First-principles data

Experiment gives Zn0.8Mg0.2O (P63mc) an electron affinity of 3.7 eV (film, UPS and UV-vis Tauc gap). At the r²SCAN+rVV10 level, the (10-10) facet of MgZn4O5 in P3m1 (remark: from the mean of two faces 0.6 eV apart) shows a semi-local DFT electron affinity (EA) of 4.49 eV and a semi-local DFT ionization potential (IP) of 5.91 eV.
According to r²SCAN+rVV10, the (10-11) facet of Zr3Ta2Ga3 in P6_3/mcm has a surface formation energy of 2.5 J/m^2.
At the HSE level, α-Zr2O(PO4)2 in C2/m shows a theoretical band gap E_g of 6.0 eV.
According to r²SCAN+rVV10, Y2CI2 in P-3m1 has a modulus of rigidity of 23 GPa and an elastic modulus (E) of 58 GPa.
According to r²SCAN, interstitial He in alpha-MgPd3 in I4/mmm has a binding energy of a single interstitial He atom of -3.04 eV, a V(host + one He atom) − V(host) of 8.7 Å³ and a net cell magnetic moment change ΔM for one added He atom of 0.00 μ_B.
As measured, ZnS0.5Te0.5 (alloy) has a band gap of 2.36 eV. According to HSE, Zn2TeS in P3m1 has a theoretical band gap E_g of 1.2 eV.
According to r²SCAN, the (116) surface of Ti4ZnGe7 in I-4m2 has an E_vac − E_F of 4.4 eV.
At the r²SCAN, against HSE06's band edges level, interstitial Cu (Cu_i) in barium tetragermanate-type BaSi4O9 in P321 shows an E_C − E_D of 1.21 eV, an acceptor charge transition level referenced to the VBM of 5.24 eV and an ionisation energy of the defect's deepest level with respect to the closer band edge of 1.42 eV.
According to r²SCAN, interstitial Co (Co_i) in YGe64 in P-43m (remark: with one Ge atom pushed out of its site) has a V(host + one Co atom) − V(host) of 4.7 Å³.
According to r²SCAN+rVV10, the (012) facet of Zr3N2 in Fddd has a surface formation energy of 2.2 J/m^2.
In experiments on CdTe (F-43m), the electronic permittivity is 7.3 (single crystal, 293 K, polished on cloth, infrared reflectivity). At the r²SCAN level, wurtzite CdTe in P63mc shows an electronic part of the relative permittivity at the r²SCAN level of 7.28.
At the r²SCAN level, the (010) facet of Ag2HgSiTeSe3 in Cm (remark: on (010), C next to Ag, H to Se) shows a r2SCAN final-state (FS) energy of CH4 split into neighbouring adsorbates of 1.37 eV.
At the r²SCAN level, B2 EuCd shows a largest atomic magnetic moment of 6.97 μ_B, a magnetic polarization J of 0.00 T, an abs(P(E_F)) of 0.00 % and a magnetic energy difference ΔE = E_other − E_FM (lowest-energy other order) of -56 meV per magnetic atom.
In the lab, ThCr2B6 (Immm) shows a volume of 9.67 Å³/atom (diffraction). At the r²SCAN level, ThCr2B6 in Immm shows a cell volume per atom of 9 Å3/atom.
At the r²SCAN+rVV10 level, Ni2Te in Cmcm shows an energy barrier for interlayer sliding of 8.92 meV Å⁻² and a sliding barrier ΔE_slide (larger value if there are two inequivalent gaps) of 8.92 meV Å⁻².
At the r²SCAN level, the (010) surface of TiNi6Zn in Cmmm shows a surface formation energy of 2.3 J/m^2.
According to r²SCANh, Ge11SiN16 in Pm has a magnetic moment per atom of 0.0 μ_B/atom.
At the r²SCAN level, the (110) surface of famatinite Cu3SbS4 in I-42m shows a surface formation energy of 0.3 J/m^2.
At the r²SCAN+U level, the (100) facet of orthorhombic HoCrO3 shows a surface formation energy of 1.8 J/m^2.
According to PBE0, low-temperature Li3AsO4 has a theoretical band gap E_g of 7.3 eV.
At the r²SCAN level, the (10-10) facet of InZr3N2 in P6_3/mmc (remark: on (10−10), next to Zr) shows a DFT-r2SCAN reaction barrier for NH3 dissociation from the adsorbed molecular precursor of 0.84 eV, a r2SCAN final-state (FS) energy of NH3 split into neighbouring adsorbates of -1.78 eV and an E_TS for NH3 dissociation in r2SCAN of -0.117 eV.
According to r²SCAN, the (301) surface of Cu8Si in I4/mmm has an E_vac − E_F of 4.9 eV.
According to r²SCAN, the (0001) facet of La6WO12 in R-3 has a surface formation energy of 0.7 J/m^2.
At the r²SCAN level, ScNi3Ga2 in P6_3/mmc shows a modulus of rigidity of 71 GPa and an elastic modulus (E) of 183 GPa.
According to r²SCAN+rVV10, the (110) facet of BiGa3(NO2)4(NO3)16 in I-4 (remark: may be polar) has a surface formation energy of 0.3 J/m^2.
According to optB86b-vdW, ZrNF in P2_1/m has an enthalpy of formation of -2.7 eV per atom.
At the r²SCAN level, YGe3 in Cmcm shows a cell volume per atom of 21 Å3/atom.
At the r²SCAN level, Ba2CuSn3 in Fmmm shows a theoretical density of 5.86 g/cm³, an E_compound − E_competing phases of 4 meV/atom, a cohesive energy of 3.58 eV per atom and a total density of states (TDOS) at E_F of 0.20 per eV per atom.
According to GGA-PBEsol, TiGa4C4 in P-3m1 has a bulk modulus K of 166 GPa.
At the derived from a search for surface states (r²SCAN) level, Cd5TeS4 in I-4 (remark: may differ on a face or cut of like energy) shows a surface-to-bulk band gap ratio (semilocal DFT) of 99 %.
At the r²SCAN+U level, MgNiO3 in P6_3/mmc shows a cell volume per atom of 10 Å3/atom.
At the r²SCAN level, Ta3V6C6F in P-31m (no spin) shows an enthalpy of formation of -0.7 eV per atom.